SrS2 (strontium sulfide) (space group I4/mcm, no. 140) / diffusion Monte Carlo on cohesion (with LDA's fixed nodes) / DMC cohesive energy 4.15 eV per atom
MgHgSe2 (space group Pmn21) / r2SCAN+rVV10 / net magnetic moment μ 0.00 μB per atom
Nd2Al3Si (neodymium aluminum silicide) (space group P6/mmm, no. 191), (30-31)-oriented surface / r2SCAN / work function φ 3.57 eV
YHfN2 (yttrium hafnium nitride) (space group R-3m, no. 166), (10-17)-oriented surface / r2SCAN / E_surf 1.83 J/m²
Ga-jadeite (NaGaSi2O6) / r2SCAN / density 3.89 g/cm^3 / energy above the convex hull of competing phases -20 meV/atom / cohesive energy (E_coh) 5.72 eV per atom
Ag2ZnGeTe4 (space group I-4, no. 82) / HSE06+D3 / E_f -0.18 eV per atom
MnCo3Ga4 (space group P4/mmm) / r2SCAN / rigidity modulus 72 GPa / Young's modulus of elasticity 186 GPa
α-ZnCl2 / r2SCAN / density 2.92 g/cm^3 / energy above the convex hull of competing phases -747 meV/atom / cohesive energy (E_coh) 2.74 eV per atom [experimental value: density 2.91 g/cm³ (α); ZnCl2 (phase not stated): cohesive energy 789.14 kJ/mol (atomisation enthalpy at 298 K)]
Mg4TeSe3 (space group I-42m, no. 121) / r2SCAN+rVV10 / net magnetic moment μ 0.00 μB per atom
LiCaPO4 (space group Cmcm, no. 63) / r2SCAN / E_f -2.88 eV per atom
Sc2GeSe (space group R-3m, no. 166) / r2SCAN / average volume per atom 20.9 Å^3/atom
LaWN3 (space group R3c), (11-20) surface / r2SCAN / E_surf 1.43 J/m²
Ba2SeO5 (space group Fmm2, no. 42) / diffusion Monte Carlo on cohesion (with LDA's fixed nodes) / DMC cohesive energy 4.56 eV per atom
Bi2Cu5B4O14 (space group P-1, no. 2) / r2SCAN+U / rigidity modulus 34 GPa / Young's modulus of elasticity 88 GPa
CrVO4-III / r2SCAN+DMFT at 600 K, paramagnetic / largest equal-time local moment along one axis in DMFT 3.03 Bohr magnetons / maximum single-axis long-lived local moment of the paramagnetic phase from DMFT 2.88 Bohr magnetons / paramagnetic DFT+DMFT gap 2.33 eV [experimental value: band gap 2.62 eV (orthorhombic CrVO4-type (phase III), powder, 300 K, optical absorption)]
ZnHfO3 (zinc hafnium oxide) (space group R-3c, no. 167) / r2SCAN / bulk elastic modulus 204 GPa